Simulation summary

crystal & symmetry & case & functional & remark & result & experiment \\
\hline
Pd5ZnSe & P4/mmm & - & r2SCAN meta-GGA & - & formation energy from the elements -0.35 eV/atom & - \\
monoclinic Bi2OSe2 & No. 12 & - & SevenNet-0+D3(BJ) (machine-learned potential) & - & formation energy from the elements -0.68 eV/atom & - \\
rhombohedral GaSbAs2 & No. 166 & - & HSE06 hybrid DFT & without LO-TO splitting & maximum zone-center phonon frequency (no LO-TO splitting) 181 cm⁻¹ & - \\
tetragonal ZrMoZn6 & No. 123 & - & HISS & - & softest optical mode frequency at q = 0 (negative if unstable) -57.52 cm⁻¹ & - \\
tetragonal MoMn4 & No. 87 & - & r2SCAN meta-GGA & doubtful & formation energy from the elements 0.18 eV/atom & - \\
tetragonal Mg4CuZn & No. 97 & - & r2SCAN meta-GGA & - & electrical resistivity at 300 K 5.6 μΩ·cm & - \\
rhombohedral CdZn5Te6 & No. 160 & - & Stillinger-Weber (force field) & - & single-crystal elastic constant C44 17.58 GPa; VRH Poisson's ratio 0.322; longitudinal wave speed c_L in a polycrystal 3.685 km s⁻¹; transverse sound velocity v_t of the polycrystalline aggregate 1.888 km s⁻¹; θ_D^el 204.3 K & - \\
tetragonal Pt4Pd6LiCu & No. 139 & - & AM05 & doubtful: it includes the strain energy of another functional's geometry & formation energy from the elements -0.09 eV/atom & - \\
tetragonal Mg3BN3 & No. 123 & +1% biaxial strain in the (001) plane & DFT (PBEsol) & - & atomic volume 10.8 Å^3/atom & unstrained Mg3BN3 (P63/mmc): volume = 12.46 Å³/atom (diffraction) \\
rhombohedral Al3NO3 & No. 166 & - & r2SCAN meta-GGA & - & softest optical mode frequency at q = 0 (negative if unstable) 231.1 cm⁻¹; Tr(κ_L)/3 at 300 K 42.30 W/m·K; lattice thermal conductivity perpendicular to the c axis at 300 K 40.07 W/m·K; c-axis lattice thermal conductivity at 300 K 46.78 W/m·K; direction-averaged lattice contribution to the thermal conductivity at 300 K with every element isotopically pure 42.35 W/m·K & - \\
CdSiN2 & I-42d & - & DFT-LDA & - & atomic volume 11.4 Å^3/atom & - \\
cubic MgLu3N & No. 221 & - & DFT-LDA & - & atomic volume 19.8 Å^3/atom & - \\